r²SCAN predicts that the (11-20) surface of rhombohedral BiAlO3 (R3c) (8.0 Å film) has a computed smallest direct gap of 2.632 eV.

HSE06@PBE gives the (110) surface of zinc-blende SiGe (F-43m) (11.8 Å film, hydrogen-capped) a computed smallest direct gap of 1.576 eV.

LDA predicts that the (100) surface of Hg5Se4Te (I-4m2) (6.6 Å film) has a computed smallest direct gap of 0.559 eV.

HSE gives an ordered Cd0.5Zn0.5Te(11-20) slab (P3m1) (8.8 Å thick layer) a computed smallest direct gap of 2.684 eV.

HSE06@PBE predicts that a 2D slab of Sb2Se3 (Pnma) (2-layer) has a computed smallest direct gap of 1.349 eV. As measured, bulk Sb2Se3 (Pnma) has a smallest direct gap of 1.22 eV.

GGA-PBEsol predicts that AlIn2Sb3 (P3m1) (remark: doubtful: the gap is so narrow that the bands may be crossed or inverted) has a computed smallest direct gap of 0.128 eV.

HSEsol gives GeSb2Se4 (R3m) a computed smallest direct gap of 0.534 eV.

LDA gives a 2D slab of alpha-GeS (3-layer) a computed smallest direct gap of 1.455 eV. Experimentally, bulk GeS (Pnma) has a smallest direct gap of 1.6 eV (single crystal, room-temperature absorption).

GLLB-SC predicts that Mo3S5Se (Cm) has a computed smallest direct gap of 1.772 eV.

GLLB-SC gives the (11-20) surface of Na2PdC2 (P-3m1) (4.5 Å film) a computed smallest direct gap of 3.074 eV. When bulk Na2PdC2 (P-3m1) is measured, the smallest direct gap is 2.09 eV (powder, diffuse reflectance).

WC gives SnPb3Se2Te2 (C2/m) (remark: doubtful: the gap is so narrow that the bands may be crossed or inverted) a computed smallest direct gap of 0.152 eV.

GGA-PBE predicts that a slab model of the (110) surface of Na2Se (~10 Å thick) has a computed smallest direct gap of 2.074 eV.

LDA predicts that a Zn2BeS3(11-20) slab (P3m1) (7.3 Å thick layer) has a computed smallest direct gap of 2.835 eV.

r²SCAN predicts that an AlGaNP(11-20) slab (P3m1) (8.7 Å thick layer) has a computed smallest direct gap of 1.136 eV.

PW91 predicts that a slab model of the (010) surface of SnHfO4 (~7 Å thick ({100} of the parent tetragonal lattice), outermost O replaced by Se) has a computed smallest direct gap of 0.963 eV.

HSE gives a zinc-blende GaAs(110) slab (6.0 Å thick layer) a computed smallest direct gap of 1.520 eV. In the lab, bulk GaAs (cubic, F-43m) shows a band gap of 1.4 eV (298 K).

GLLB-SC predicts that a TiSiO4(010) slab (Cmmm) (6.3 Å thick layer) has a computed smallest direct gap of 3.423 eV.

GGA-PBE gives a wurtzite ZnO(10-10) slab (8.5 Å thick layer) a computed smallest direct gap of 1.044 eV. In experiments on bulk ZnO (P63mc), the band gap is 3.37 eV (powder, 10 K, photoluminescence).

PBEsol+D3(BJ) gives a 2D slab of Sn3S5Se (R3) (3-layer) a computed smallest direct gap of 1.232 eV.

GGA-PBEsol predicts that the (010) surface of GaAlAsP (Cm) (17.7 Å film) has a computed smallest direct gap of 1.434 eV.

HSE03 predicts that a Na2SO4-V(010) slab (7.3 Å thick layer) has a computed smallest direct gap of 5.613 eV.

vdW-DF predicts that the (11-20) surface of ferroelectric LiTaO3 (R3c) (5.2 Å film) has a computed smallest direct gap of 3.838 eV. In experiments on bulk LiTaO3 (R3c), the smallest direct gap is 4.9 eV (298 K).

HSE06@PBE predicts that an ordered Ge0.5Si0.5O2(110) slab (C2221) (10.0 Å thick layer) has a computed smallest direct gap of 5.766 eV.

HSE06@PBE predicts that a GaAl2P2As(11-20) slab (P3m1) (7.8 Å thick layer) has a computed smallest direct gap of 2.157 eV.

LDA gives a 2D slab of HfCdCl6 (R3) (3-layer) a computed smallest direct gap of 3.513 eV.

HSE gives ordered Sn0.5Si0.5O2 (C2221) a computed smallest direct gap of 4.814 eV.

HSE06@PBE predicts that a 2D slab of As2S3 (P21/c) (1 monolayer) has a computed smallest direct gap of 3.134 eV. When bulk As2S3 (phase not stated) is measured, the smallest direct gap is 2.8 eV (single crystal, absorption).

PBE0@PBE predicts that a Ge5Si(100) slab (Imm2) (H-capped slab of thickness 6.1 Å) has a computed smallest direct gap of 2.828 eV.

MS2 predicts that PbCdI4 (P2/m) has a computed smallest direct gap of 2.747 eV.

WC gives an AlGaO3(0001) slab (R-3) (4.5 Å thick layer) a computed smallest direct gap of 2.717 eV. In the lab, AlGaO3 (alloy, R-3c) shows a band gap of 6.45 eV (film, XPS energy-loss onset).

rVV10 predicts that a 2D slab of Cd2AsPSe6 (R3) (4-layer) has a computed smallest direct gap of 0.818 eV.

HSE06@PBE predicts that the (001) surface of KF (Fm-3m) (13.6 Å film) has a computed smallest direct gap of 7.112 eV. In the lab, bulk KF (NaCl structure, Fm-3m) shows a band gap of 11.0 eV (approximate value).